Computed values

Calculations on a 2D sheet of MoReSe4 (uniaxial Δa/a_0 = -0.5%, with a the shortest lattice vector) with r²SCAN yield a work function φ of 4.4 eV. With PBEsol, we obtain for CaCoNiGe2 [P42/mmc] a reflectivity at 589 nm of 45.53 %, an optical constant n at 589 nm of 2.589, an imaginary refractive index (589 nm) of 2.476, an optical constant n at 193 nm of 1.707, an imaginary refractive index (193 nm) of 1.894 and a lowest zone-center optical phonon frequency (negative if imaginary) of 82.76 cm^-1. In experiments on Sn (I41/amd), the volume is 27.05 Å³/atom (diffraction). With PBEsol, we obtain for simple cubic tin an average volume per atom of 28 Å³/atom. With LDA, we obtain for B2 PdCu [#221] an incompressibility of 213 GPa. With PBEsol, we obtain for Ca2BO3F [#167] a calculated min. direct gap of 3.793 eV. With Stillinger-Weber (force field), we obtain for Zn2Cd2SSeTe2 [#38] (biaxially strained by -2.4% in the (001) plane, cell otherwise fixed) an E_strain of 14.05 meV per atom and a mean in-plane normal stress in the tension-positive convention of -3.734 GPa. With r2SCAN+D3(BJ), we obtain for SmS2 (samarium disulfide) [#129] (remark: doubtful: it includes the strain energy of another functional's geometry) a formation energy per atom of -1.9 eV/atom. Calculations on CaPbSeS [P4mm] with PBEsol yield a second-order elastic constant C13 of 17.56 GPa, a second-order elastic constant C33 of 134.2 GPa, a second-order elastic constant C44 of 19.23 GPa, an isotropic Poisson ratio (VRH) of 0.263, a v_L (polycrystal) of 4.128 km/s and a transverse sound velocity v_t of the polycrystalline aggregate of 2.342 km/s. With rev-vdW-DF2, we obtain for MnFeS2 [#115] (biaxial ε_∥ = -1%, (001) plane) (remark: not the ground state; doubtful) an average volume per atom of 17 Å³/atom. With PBEsol, we obtain for Y6Rh2Al5SnGe4 [#38] an average DOS within approximately ±0.4 eV of the Fermi level of 0.367 states/eV per atom. Calculations on SnGeO2 [Pc] with r2SCAN+rVV10 yield a median optical excitation energy of 5.006 eV. With HSE06, we obtain for SbInF6 [#148] (biaxial ε_∥ = -2.25%, (0001) plane) (remark: doubtful: it relaxed to a cell whose proportions differ from the given one's by over 8%) a CBM effective mass of 0.56 m0. Calculations on cubic molybdenum monocarbide [#225] with PBEsol yield an incompressibility of 359 GPa. Calculations on Cs5CuO2Te [#123] with PBEsol (remark: without LO-TO splitting) yield a maximum zone-center phonon frequency (no LO-TO splitting) of 610 cm^-1. With PBEsol, we obtain for SnSiFe6Ge4 [#191] a spin polarisation in the vicinity of the Fermi level of -54.62 % and a maximum local spin moment of 1.278 Bohr magnetons. With HSE06, we obtain for alpha-NiMoO4 [C2/m] (+1.6% biaxial strain in the (001) plane) an average volume per atom of 12 Å³/atom. Calculations on VAu6Cu [#123] with WC yield an average DOS within approximately ±0.4 eV of the Fermi level of 0.700 states/eV per atom and a maximum local spin moment of 2.699 Bohr magnetons. Calculations on Pb2ZnS2Se [#36] (biaxial ε_∥ = -1.5%, (001) plane) with r²SCAN yield a directional harmonic mean hole mass ⟨1/m_h*⟩⁻¹ of 0.701 m0, an E_strain of 3.016 meV per atom and a mean in-plane normal stress in the tension-positive convention of -1.099 GPa. Calculations on HgZn3SSe3 [Cm] (-1.2% biaxial strain in the (001) plane) with r²SCAN yield a directional harmonic mean hole mass ⟨1/m_h*⟩⁻¹ of 0.261 m0, an E_strain of 1.981 meV per atom and a mean in-plane normal stress in the tension-positive convention of -1.086 GPa. With MEAM (force field), we obtain for Fe5Ni7 [#12] a G_VRH of 72.72 GPa, a polycrystalline Young's modulus (Hill) of 191.7 GPa, an isotropic Poisson ratio (VRH) of 0.318, a v_L (polycrystal) of 5.708 km/s, a transverse sound velocity v_t of the polycrystalline aggregate of 2.950 km/s and a Debye temperature from elastic wave velocities of 436.6 K. As measured, LiNbO3 (R3c) has a smallest direct gap of 3.9 eV (single crystal, 298 K, direct transition). Calculations on ferroelectric LN [#161] with HSE06@PBE yield a calculated min. direct gap of 5.483 eV. In the lab, unstrained NbS (P-6m2) shows a volume of 15.55 Å³/atom (diffraction). Calculations on NbS [P-6m2] (+2% biaxial strain in the (10-10) plane) with r2SCAN+rVV10+SOC yield an average volume per atom of 16 Å³/atom. With r²SCAN, we obtain for In2Te [#194] (lattice parameters set to In2Se values) an average DOS within approximately ±0.2 eV of the Fermi level of 0.398 states/eV per atom. Calculations on Hf3GeO [#63] ([100] axis strained uniaxially by -1.2%) with PET-OMAD-S (machine-learned potential) yield an average volume per atom of 16 Å³/atom.